First-principles data

Q: What does GGA-PBEsol give for In5ScN6 (space group P31m) (remark: doubtful: two programs disagree under PBEsol)?
A: The formation energy per atom is -0.28 eV/atom.

Q: What does PBEsol+SOC give for Heusler TiCu2Al?
A: The V/N is 13.2 Å^3/atom.
Measurements on it find a volume of 13.66 Å³/atom (diffraction).

Task: estimate the GGA-PBEsol result for In8PAs5Sb2 (space group R3m) (remark: metallic, and in good metals electrons carry most of the heat; the lattice part leaves out scattering by electrons, so may be too high).
Answer: lowest Γ-point phonon frequency excluding acoustic modes (imaginary reported as negative) 20.35 cm-1, lattice thermal conductivity (κxx + κyy + κzz)/3 at 300 K 8.054 W/(m·K), κL perpendicular to c at 300 K 8.674 W/(m·K), c-axis lattice thermal conductivity at 300 K 6.813 W/(m·K) and directionally averaged lattice thermal conductivity at 300 K without isotope scattering 8.073 W/(m·K)

Q: What does GGA-PBEsol give for SrRuTeO6 (space group P312) (pressurized to 20 GPa)?
A: The theoretical band gap Eg is 0.00 eV.

Task: estimate the DFT-LDA result for Pb3SnSe4 (space group C2/m).
Answer: formation energy per atom -0.52 eV/atom

Task: estimate the GGA-PBEsol result for Cu3Rh2Pt (space group P3m1).
Answer: elastic constant C33 359.5 GPa, elastic constant C44 75.73 GPa, intraband plasma frequency ωp (isotropic average) 5.730 eV, Drude ħω_p (ab-plane component) 6.280 eV, Drude plasma energy ħω_p along the c axis 4.429 eV and bulk resistivity × MFP, directional mean 6.557 10⁻¹⁶ Ω m²

Task: estimate the HSE result for Ba2Mg (space group I4/mmm) (on the lattice of Ba2Al).
Answer: lowest Γ-point phonon frequency excluding acoustic modes (imaginary reported as negative) 62.98 cm-1

Q: What does HSEsol+SOC give for SrLa2SnO6 (space group R3)?
A: The electron effective mass is 0.49 m_0.

Q: What does rev-vdW-DF2 give for TiZr2Al (space group I4/mmm) (constrained to the ScZr2Al lattice)?
A: The density of states within about 0.2 eV of the Fermi energy is 1.074 states/eV per atom and the mean magnitude of the group velocity on the Fermi surface is 2.675 10⁵ m/s.

Q: What does GW (G0W0 from HSE06) give for ZrAuIn (space group F-43m)?
A: The theoretical minimum vertical band gap is 0.985 eV.

Task: estimate the MACE-MPA-0 (machine-learned potential) result for CsKS (space group R-3m) (remark: without LO-TO splitting).
Answer: highest-frequency Γ mode without LO–TO splitting 169 cm-1

Task: estimate the HSE result for HfZr3Ag2 (space group P4mm).
Answer: incompressibility 107 GPa